{"formula": "CuFe", "sg": "R-3m", "xc": "GGA-PBEsol", "N(E) within ~0.2 eV of EF [states/eV per atom]": 0.840, "mean carrier speed at the Fermi energy [10⁵ m/s]": 3.840, "spin polarisation near the Fermi level [%]": -47.30, "maximum site-projected spin moment [μ_B]": 2.455, "measured": "Fe0.5Cu0.5 (alloy, Fm-3m): ordered moment 2.35 μB (for Fe, low-temperature saturation magnetization)"}
{"formula": "L21 Ru2FeSn", "xc": "LDA", "N(E) within ~0.2 eV of EF [states/eV per atom]": 0.845, "mean carrier speed at the Fermi energy [10⁵ m/s]": 2.959, "spin polarisation near the Fermi level [%]": 38.27, "maximum site-projected spin moment [μ_B]": 2.964, "measured": "ordered moment 3.16 μB (for Fe, at 15 K, by neutron diffraction, on a powder)"}